Resistivity at 300 K: calculated and measured

Sn4As3 (R-3m). Calculations give 17.17 μΩ cm with DFT-PBEsol, 23.03 μΩ cm with DFT-r2SCAN, 24.77 μΩ cm with the Boltzmann equation for a metal (on r²SCAN's electron-phonon coupling, with PBEsol's spin-orbit correction) and 18 μΩ cm with PBEsol + spin-orbit coupling. Experiment gives 34 μΩ cm (single crystal, in the basal plane, 300 K, four-probe).

AuGa2 (Fm-3m). Calculations give 11 μΩ cm with PBEsol + spin-orbit coupling, 9.604 μΩ cm with DFT-PBEsol and 10.23 μΩ cm with DFT-r2SCAN. In the lab it is 12.9 μΩ cm (293 K, quoted from Jan and Pearson) and 13 μΩ cm (295 K, quoted from Jan et al.).

RuO2 (P42/mnm). Calculations give 32.05 μΩ cm with DFT-r2SCAN and 39.6 μΩ cm with DFT-PBEsol. Experiment gives 35.2 μΩ cm (rutile, 300 K) and 50 μΩ cm (approximate value).

shandite-type Ni3Sn2S2 (R-3m). Calculations give 43 μΩ cm with PBEsol + spin-orbit coupling, 36 μΩ cm with DFT-r2SCAN and 42.67 μΩ cm with DFT-PBEsol. In the lab it is 40 μΩ cm (polycrystal, 98% dense, 300 K, Linseis LSR3-800).

hcp Tc (P63/mmc). Calculations give 13.69 μΩ cm with DFT-PBEsol. In the lab it is 18.5 μΩ cm (hcp, 298 K), 22.7 μΩ cm, 17.9 μΩ cm (273 K, electrical conductivity) and 23 μΩ cm.

face-centered cubic Th. Calculations give 11 μΩ cm with PBEsol + spin-orbit coupling and 13 μΩ cm with DFT-r2SCAN. Experiment gives 13 μΩ cm (fcc, 298 K).

body-centered cubic K. Calculations give 3.389 μΩ cm with DFT-r2SCAN and 5.861 μΩ cm with DFT-PBEsol. Experiment gives 7.19 μΩ cm (bcc, 295 K), 7.2 μΩ cm (293 K), 7.14 μΩ cm (300 K, electrical conductivity) and 7 μΩ cm (273 K).

orthorhombic WP. Calculations give 38.92 μΩ cm with DFT-r2SCAN and 34.72 μΩ cm with DFT-PBEsol. Measurements give 40 μΩ cm (orthorhombic MnP-type (B31), single crystal, 295 K, four-probe resistivity).

α-Ti3AlC2. Calculations give 16.16 μΩ cm with DFT-PBEsol, 16.91 μΩ cm with phonons alone in r²SCAN, at 300 K and 16.91 μΩ cm with DFT-r2SCAN. In the lab it is 34.5 μΩ cm (ceramic), 38.7 μΩ cm (312 MAX phase, 300 K) and 39 μΩ cm (295 K).

AuCu3-type LaSn3. Calculations give 19.3 μΩ cm with DFT-PBEsol, 26.55 μΩ cm with DFT-r2SCAN and 22 μΩ cm with PBEsol + spin-orbit coupling. Experiment gives 19.5 μΩ cm (AuCu3 type, single crystal, 300 K, four-probe dc).

BaCr2As2 (I4/mmm). Calculations give 67 μΩ cm with DFT-PBEsol. Measurements give 136 μΩ cm (ThCr2Si2 type tetragonal, single crystal, in the basal plane, 300 K, electrical transport).

Heusler-type Mn3Si. Calculations give 40.12 μΩ cm with phonons alone in PBEsol, with the spins held in order, at 300 K and 40 μΩ cm with DFT-PBEsol. Measurements give 160 μΩ cm (single crystal, 300 K, four-probe).